First-principles data

GLLB-SC predicts that CaC2N2S2 in C2/c has a calculated band gap of 5.66 eV. HSE06 gives a tetragonal Ba2 Cu1 O6 U1(1 0 0) slab in No. 87 (5.7 Å thick) a calculated band gap of 2.81 eV. PBEsol+DMFT predicts that a monoclinic Nb2 O6 Sc1(0 1 0) slab in No. 14 (4.8 Å thick) has a calculated band gap of 0.00 eV. HSE06 predicts that trigonal Au2 Mo1 Pd2 in No. 164 has a calculated band gap of 0.00 eV. HSE06 predicts that monoclinic Mo1 Se8 Ti2 Zr1 in No. 12 has a calculated band gap of 0.00 eV. r2SCAN gives cubic Cr16 Mo1 Nb4 V3 in No. 215 a calculated band gap of 0.00 eV. HSE06 gives an orthorhombic Mg3 S2 Se1(1 0 0) slab in No. 71 (9.3 Å thick) a calculated band gap of 2.16 eV. HSE06 gives a rhombohedral ordered In$_{0.8}$Ga$_{0.2}$As(11$\bar{2}$0) slab in No. 160 (8.5 Å thick) a calculated band gap of 1.53 eV. In experiments on In0.8Ga0.2As (alloy, zinc blende, F-43m), the band gap is 0.56 eV (film, 77 K, photoluminescence). AM05 predicts that a tetragonal In3 Pt1 Sc4(1 1 0) slab in No. 123 (6.8 Å thick) has a calculated band gap of 0.00 eV. GAM gives AgGaS2 in Pna21 a calculated band gap of 1.78 eV. Measurements on AgGaS2 (Pna21) find a band gap of 2.7 eV (nanostructure, 295 K, optical absorption). HSE06 gives rhombohedral At2 Pb1 in No. 166 a calculated band gap of 2.16 eV. HSE06 predicts that the (001) surface of KCN in Pmmn (15.8 Å film) has a calculated band gap of 6.35 eV. HSE06 gives a hexagonal Cu1 Nb1 Se2(11$\bar{2}$0) slab in No. 186 (5.3 Å thick) a calculated band gap of 0.00 eV. HSE12 predicts that the (11-20) surface of KBiTe2 in R-3m (6.8 Å film) has a calculated band gap of 1.29 eV. PBEsol+DMFT gives a tetragonal Ir3 Ni1(1 1 0) slab in No. 123 (3.8 Å thick) a calculated band gap of 0.00 eV. PBEsol gives a tetragonal Si4 Ta1 W1(1 1 0) slab in No. 123 (6.8 Å thick) a calculated band gap of 0.00 eV. HISS gives cubic Al3 Dy1 in No. 221 a calculated band gap of 0.00 eV. HSE06 gives a tetragonal Ag1 Al3 Y4(1 1 0) slab in No. 123 (5.0 Å thick) a calculated band gap of 0.00 eV. HISS gives an orthorhombic As1 In3 S1 Se2(1 0 0) slab in No. 31 (10.3 Å thick) a calculated band gap of 2.17 eV. HSE06 predicts that a tetragonal Co3 Si1(1 0 0) slab in No. 139 (3.5 Å thick) has a calculated band gap of 0.00 eV. Experiment gives bulk Co3 Si1 (phase not stated) a band gap of 0 eV (metallic, no gap). HSE06 gives a tetragonal Ce1 Ru1 Si3(1 0 0) slab in No. 107 (6.2 Å thick) a calculated band gap of 0.00 eV. Experiment gives bulk Ce1 Ru1 Si3 (I4mm) a band gap of 0 eV (a metal, no gap). HSE06 predicts that a rhombohedral Cu1 Ga2 La1 Pt4(11$\bar{2}$0) slab in No. 166 (8.5 Å thick) has a calculated band gap of 0.00 eV. HSE06 gives a trigonal Bi1 Br6 Cs1 Ge1(11$\bar{2}$0) slab in No. 149 (14.5 Å thick) a calculated band gap of 3.56 eV. HSE06 predicts that a tetragonal Co1 Mo1 Ti1 V1(1 1 0) slab in No. 99 (4.3 Å thick) has a calculated band gap of 0.00 eV.